Computed values

According to r²SCAN+rVV10, NH4SmHP3O10 [P-1, triclinic] has an elastic modulus c45 of 6.7 GPa, an elastic modulus c46 of 6.4 GPa and an elastic modulus c56 of 6.6 GPa.
At the r²SCAN+rVV10 level, RbNdTeSe [R3m, rhombohedral] shows a minimum neodymium–selenium bond distance d_min of 3.00 angstrom, a minimum neodymium–tellurium bond distance d_min of 3.17 angstrom and a minimum rubidium–selenium bond distance d_min of 3.47 angstrom.
According to r²SCAN+rVV10, Tl5RhO4 [C2/m] has a D(E_F) with spin-orbit interaction of 0.28 per eV per atom.
At the r2SCAN level, CaIrInGa [C2/m, monoclinic] shows a N_3d(E_F) of Ca in states/(eV·Ca atom) of 0.30, a N_5d(E_F) of Ir in states/(eV·Ir atom) of 0.46, a N_5s(E_F) of In in states/(eV·In atom) of 0.063, a N_5p(E_F) of In in states/(eV·In atom) of 0.45, a N_4s(E_F) of Ga in states/(eV·Ga atom) of 0.052 and a N_4p(E_F) of Ga in states/(eV·Ga atom) of 0.45.
At the r²SCAN+U level, Cs3UCl8 [P63mc] shows a VBM offset between the two spin channels of 0.07 eV and a conduction band edge splitting ΔE_c between spin channels of 0.58 eV.
At the r²SCAN+rVV10 level, C14H20O3S [C2, monoclinic] shows an occupation n_2p per C atom of 3.0, an occupied C 2p band centre relative to the VBM of -4.28 eV, an occupation n_1s per H atom of 0.7, an occupied H 1s band centre relative to the VBM of -5.25 eV, an occupation n_2p per O atom of 4.7 and an occupied O 2p band centre relative to the VBM of -3.20 eV.
Experimentally, AgGaS2 (Pna21) has a band gap of 2.7 eV (nanostructure, 295 K, optical absorption). According to GW (G0W0 from r²SCAN), AgGaS2 [Pna21] has a computed E_g of 2.52 eV.
According to r²SCAN+U, Co2Ta2O7 [C2/m, monoclinic] has a mean atoms-in-molecules (AIM) basin volume for Co of 10.4 Å3, a mean atoms-in-molecules (AIM) basin volume for Ta of 10.5 Å3 and a mean atoms-in-molecules (AIM) basin volume for O of 15.1 Å3.
According to r²SCAN shifted to the HSE06 gap, β-boron suboxide has a threshold energy for direct absorption of 1 per micrometer of 4.69 eV, a computed absorption onset energy minus bandgap of 1.92 eV, a threshold energy for direct absorption of 10 per micrometer of 5.44 eV, a direct absorption coefficient at 589 nm of 0.00 per μm and an ideal PCE at 0.5 μm absorber thickness (direct transitions only) of 0.3 %.
According to r2SCAN, CaIn2ZrO6 [R3, rhombohedral] has an occupation n_2p per O atom of 5.0 and an occupied O 2p band centre relative to the VBM of -1.55 eV.
According to r2SCAN, Sr2La6Cu3IrO16 [C2/m, monoclinic] has a m_h* along b of 5.5 m_0 and a hole effective mass m_h* at 12° from [001] of 27 m_0.
According to r2SCAN, La8Al2Sn [Immm, orthorhombic] has a N_5d(E_F) of La in states/(eV·La atom) of 1.12, a N_4f(E_F) of La in states/(eV·La atom) of 0.13, a N_3p(E_F) of Al in states/(eV·Al atom) of 0.38, a N_5s(E_F) of Sn in states/(eV·Sn atom) of 0.035 and a N_5p(E_F) of Sn in states/(eV·Sn atom) of 0.32.
According to r2SCAN, MgPtTaO6 [P42nm] has a volume of 11.2 A^3/atom.
At the r²SCAN+rVV10 level, C8H10N6O5 [P2_1, monoclinic] shows an effective mass of electrons in the [10−1] direction of 13 m_0 and an effective electron mass at 3° to the [101] direction of 27 m_0.
At the r²SCAN+U+rVV10 shifted to the HSE06 gap level, NiC4O4·6H2O [P2_1/c, monoclinic] shows a long-wavelength index of refraction of 1.63, an electronic contribution to the dielectric constant of 2.66, a refractive index at 589 nm of 1.66, an optical birefringence (λ → ∞) of 0.213, a birefringence (λ = 589 nm) of 0.235 and an Abbe number V_d of 37.
At the r2SCAN level, PdPtAg2 [R3m, rhombohedral] shows a formation enthalpy of -0.07 eV atom⁻¹.